triclinic C20H19NO4 (P-1, #2) (-3.6% biaxial strain in the (010) plane, other dimensions held) was studied in LDA (remark: doubtful), where its effective mass of electrons equals 5.83 m_0.
rhombohedral Co8WTa3 (R3m, #160) (spins ferromagnetic) was studied in LDA, where its density of states within about 0.4 eV of the Fermi energy equals 1.493 states/eV per atom and its max. atomic spin moment ms equals 0.012 μ_B.
Within HSE06, orthorhombic CuNiY (Pmma, #51) is found to have a density of states within about 0.2 eV of the Fermi energy of 0.452 states/eV per atom, a modulus of rigidity (Hill average) of 21.92 GPa, a Young's modulus (Voigt–Reuss–Hill average) of 60.63 GPa, a ν_VRH of 0.383, a longitudinal sound velocity vl (polycrystalline) of 4.205 km/s and a polycrystalline shear wave velocity of 1.832 km/s.
Within HSE06, BaCuTe2 (P4/nmm) (-0.5% biaxial strain in the (001) plane) is found to have a calculated energy band gap of 0.00 eV.
In experiments on MnO2 (P42/mnm), the ordered moment is 2.34 μB (for Mn). Within MS2, rutile MnO2 is found to have a max. atomic spin moment ms of 2.576 μ_B.
Within r2SCAN, orthorhombic Sn2Zn2Sr3 (Immm, #71) (-3% biaxial strain in the (001) plane) is found to have a density of states within about 0.2 eV of the Fermi energy of 0.544 states/eV per atom, an energy difference ΔE with respect to the unstrained lattice of 14.82 meV atom⁻¹ and a ⟨σ∥⟩ (tension positive) of -2.402 GPa.
YLu2Cu3 (P4/mmm) was studied in SevenNet-l3i5 (machine-learned potential), where its modulus of rigidity (Hill average) equals 25.46 GPa, its Young's modulus (Voigt–Reuss–Hill average) equals 68.59 GPa, its single-crystal elastic constant C11 equals 111.5 GPa, its single-crystal elastic constant C12 equals 56.66 GPa, its single-crystal elastic constant C13 equals 56.84 GPa and its single-crystal elastic constant C33 equals 109.7 GPa.
Within r²SCAN+rVV10, trigonal MoWSnS6 (P3m1, #156) is found to have a density of states within about 0.2 eV of the Fermi energy of 0.263 states/eV per atom.
orthorhombic Ti5B6 (Cmmm, #65) was studied in PBEsol, where its calculated energy band gap equals 0.00 eV.
trigonal ScNaSe2 (P3m1, #156) was studied in r2SCAN, where its mean atomic volume equals 25.5 Å³/atom.
Within PET-OMat-S (machine-learned potential), Fe2Co5Ni (I4/mmm) (-1% uniaxial strain along [001]) is found to have a mean atomic volume of 11.0 Å³/atom.
Within rev-vdW-DF2, hexagonal MoSnSeTe3 (P-6m2, #187) is found to have a mean atomic volume of 26.7 Å³/atom.